Simulation summary

Calculations on LaIrGe3 in I4mm (at 6 GPa) with GGA-PBE yield an atomic volume of 19.3 Å³/atom.

Calculations on TaW4 in C2/m (under biaxial strain of -2.4% in the (001) plane) with GGA-PBEsol yield an atomic volume of 15.6 Å³/atom.

Calculations on ZrTaNbN3 in C2/c with GGA-PBE yield an atomic volume of 11.3 Å³/atom.

With AM05, we obtain for CdSnSbCl in Amm2 an atomic volume of 25.6 Å³/atom.

Calculations on W2Ta in P-3m1 with r²SCAN yield an atomic volume of 16.5 Å³/atom.

With MACE-MPA-0 (machine-learned potential), we obtain for Cu2ZnSnSe4 in I-42m an atomic volume of 23.9 Å³/atom. When it is measured, the volume is 22.93 Å³/atom (diffraction).

With r2SCAN+rVV10, we obtain for Fe7Ru in P-6m2 (at 4 GPa) an atomic volume of 10.2 Å³/atom.

Calculations on B2 AlPd in Pm-3m with GGA-PBEsol yield an atomic volume of 14.1 Å³/atom.

With SevenNet-0 (machine-learned potential), we obtain for Ta2WRu9 in P4/mmm (under biaxial strain of +1% in the (001) plane) an atomic volume of 14.9 Å³/atom.

Calculations on CoTaN2 in P-6m2 with GGA-PBE yield an atomic volume of 10.2 Å³/atom.

With GGA-PBE, we obtain for K2ClF in P4/mmm an atomic volume of 27.3 Å³/atom.

With PET-OMat-S (machine-learned potential), we obtain for Ta2AsP in Imm2 (+1% biaxial strain in the (001) plane) an atomic volume of 16.9 Å³/atom.

Calculations on ordered Zr0.5Hf0.5O2 in P-4m2 with PET-MAD-S 1.6 (machine-learned potential) yield an atomic volume of 11.2 Å³/atom.

Calculations on ordered GaSe0.25S0.75 in P3m1 (at a pressure of 2 GPa) with PBE+D3(BJ) yield an atomic volume of 21.1 Å³/atom.

Calculations on MgCd2CuS4 in P3m1 with GGA-PBEsol yield an atomic volume of 22.1 Å³/atom.

Calculations on YScAl4N6 in Cm (under biaxial strain of -0.75% in the (001) plane) with GGA-PBE yield an atomic volume of 10.2 Å³/atom.